Simulation summary

## AgAs2In3Te2 (P-4m2)
DFT (PBEsol) results
lowest zone-center optical phonon frequency (negative if imaginary): 27.77 1/cm

## A15 Zr3Au (Pm-3n)
optB88-vdW results
D(E) averaged from about 0.2 eV below to about 0.2 eV above E_F: 1.077 states/eV per atom

## Cu2InLaO4 (P-3m1)
AM05 results
θ_D^el: 272.0 K

## CoNi3Si8 (Cmmm)
HSE06 hybrid DFT results
calculated bandgap energy: 0.00 eV

## chalcopyrite ZnSnP2 (I-42d), +2% biaxial strain in the (001) plane
B3LYP results
calculated minimum direct band gap: 1.770 eV
measured: unstrained ZnSnP2 (I-42d): band gap = 1.45 eV (298 K)

## cubic perovskite CsMgCl3 (Pm-3m), at 1 GPa
r2SCAN meta-GGA results
a-axis lattice constant: 5.034 angstrom
crystallographic density D_x: 3.431 g/cm3
avg. NN distance r_NN: 2.726 angstrom
shortest Mg–neighbor distance in the first coordination shell: 2.517 angstrom
d_max from Mg to its first coordination shell: 2.517 angstrom
ΔV/V_0: -2.597 %
measured: CsMgCl3 (hexagonal, CsNiCl3 type, P63/mmc) at ambient pressure: density = 3.07 g/cm³ (single crystal, directly measured density)

## Hg4SSe2Te (P4/mmm), on the lattice of Pb4SSe2Te
DFT (PBEsol) results
D(E) averaged from about 0.2 eV below to about 0.2 eV above E_F: 0.712 states/eV per atom

## ordered Zr0.5Ti0.5F3 (Fm-3m)
SevenNet-l3i5 (machine-learned potential) results
remark: not the ground state
mean atomic volume: 17.5 A^3/atom
measured: volume = 17.29 Å³/atom (diffraction)

## BaIInO6 (P312)
DFT (PBEsol) results
calculated minimum direct band gap: 2.356 eV

## FeRuSnZr (F-43m), ε_[110] = +1.6%, uniaxial
MACE-MPA-0 (machine-learned potential) results
lowest zone-center optical phonon frequency (negative if imaginary): 176.4 1/cm

## HfPtS6Zr (P3m1)
DFT-LDA results
remark: doubtful: it includes the strain energy of another functional's geometry
formation energy per atom: -1.27 eV/atom

## Co4GaMoRh2 (P4/mmm)
SevenNet-l3i5 (machine-learned potential) results
θ_D^el: 368.6 K

## Cr2Mo6Sc3Zr (R3m)
MACE-MPA-0 (machine-learned potential) results
shear modulus (VRH average): 59.09 GPa
Hill Young's modulus E_H: 156.1 GPa
elastic tensor component C11: 244.4 GPa
elastic tensor component C12: 118.0 GPa
elastic tensor component C13: 92.83 GPa
elastic tensor component C33: 214.9 GPa

## GaNSc2Y (P4/mmm)
DFT (PBEsol) results
D(E) averaged from about 0.2 eV below to about 0.2 eV above E_F: 0.426 states/eV per atom
shear modulus (VRH average): 82.81 GPa
Hill Young's modulus E_H: 198.7 GPa
elastic tensor component C11: 232.7 GPa
elastic tensor component C12: 61.03 GPa
elastic tensor component C13: 39.86 GPa

## BiCu2Tl (Pmmn)
DFT (PBEsol) results
remark: without LO-TO splitting
top zone-centre optical mode: 202 1/cm

## In2Ga2SeS2Te (Cm)
r2SCAN+D3(BJ) results
Se–neighbour distance averaged over the 3 closest atoms: 2.582 angstrom
S–neighbour distance averaged over the 3 closest atoms: 2.452 angstrom

## beta-trisilicon tetranitride, ε = -2.25% along [11-20], all other strain components zero
r2SCAN meta-GGA results
remark: without LO-TO splitting
top zone-centre optical mode: 1095 1/cm
measured: unstrained Si3N4 (P63/m): highest zone-centre phonon = 1047 cm⁻¹ (Raman)

## ordered GaSe0.5S0.5 (P2/m)
RS-DDH results
calculated bandgap energy: 2.30 eV

## Ag2Al3PdZr3 (P-62m), with the lattice vectors of Zr3Rh2PdAl3
DFT-LDA results
D(E) averaged from about 0.2 eV below to about 0.2 eV above E_F: 0.509 states/eV per atom

## ordered Sn0.5Ge0.25Si0.25 (P-6m2)
DFT (PBEsol) results
formation energy per atom: 0.08 eV/atom

## Br3H3S3TiZr2 (Cm)
PET-OMat-S+D3(BJ) (machine-learned potential) results
shear modulus (VRH average): 28.11 GPa
Hill Young's modulus E_H: 71.14 GPa
highest zone-center phonon frequency of the computed cell: 1321 1/cm
mixing enthalpy with respect to R3m ZrSHBr and R3m TiSHBr: 12.65 meV per atom
isotropic Poisson ratio (VRH): 0.265

## Nb2Pd3Ta (P4/mmm)
PBEsol+SOC results
D(E) averaged from about 0.2 eV below to about 0.2 eV above E_F: 0.807 states/eV per atom

## TiTeHBr (R3m), on the lattice of ZrTeHBr
HSE06+D3(BJ) results
calculated minimum direct band gap: 1.879 eV

## Mo2NiPt (Cmmm)
DFT (PBEsol) results
D(E) averaged from about 0.2 eV below to about 0.2 eV above E_F: 0.882 states/eV per atom
⟨v_F⟩: 3.529 10⁵ m/s
shear modulus (VRH average): 131.8 GPa
Hill Young's modulus E_H: 342.2 GPa
Drude ħω_p (rms average over x, y and z): 6.040 eV
bulk resistivity × MFP, directional mean: 7.894 10⁻¹⁶ Ω m²

## InSeZr (P4/nmm)
SCAN+rVV10 results
formation energy per atom: -0.94 eV/atom

## CGe3 (P3m1), (10-10) plane strained biaxially by -2.4%, remaining dimensions unchanged
r2SCAN+rVV10 results
D(E) averaged from about 0.2 eV below to about 0.2 eV above E_F: 0.153 states/eV per atom
⟨v_F⟩: 4.200 10⁵ m/s
E(ε) − E(0): 17.82 meV per atom
average in-plane stress (tensile positive): -7.237 GPa

## ordered Ba0.5Ca0.5Te (P6_3/mmc)
DD-RSH-CAM results
calculated bandgap energy: 2.37 eV

## AsBiCaMg2 (P3m1)
DFT (PBEsol) results
lowest zone-center optical phonon frequency (negative if imaginary): 81.20 1/cm

## Mo2IrSi3 (P4/mmm), +1% biaxial strain in the (110) plane
r2SCAN meta-GGA results
remark: without LO-TO splitting
top zone-centre optical mode: 363 1/cm

## Ga3InP2Sb2 (P-4m2), (001) plane strained biaxially by -3%, remaining dimensions unchanged
r2SCAN meta-GGA results
E(ε) − E(0): 22.51 meV per atom
average in-plane stress (tensile positive): -4.993 GPa

## K2TeS3 (Cc)
HSE06 hybrid DFT results
calculated bandgap energy: 3.19 eV

## HfIn3MgZr (I4/mmm)
r2SCAN meta-GGA results
remark: doubtful: the cell and its end members may not have kept one structure
mixing enthalpy with respect to P4/mmm MgHf2In3 and P4/mmm MgZr2In3: 0.458 meV per atom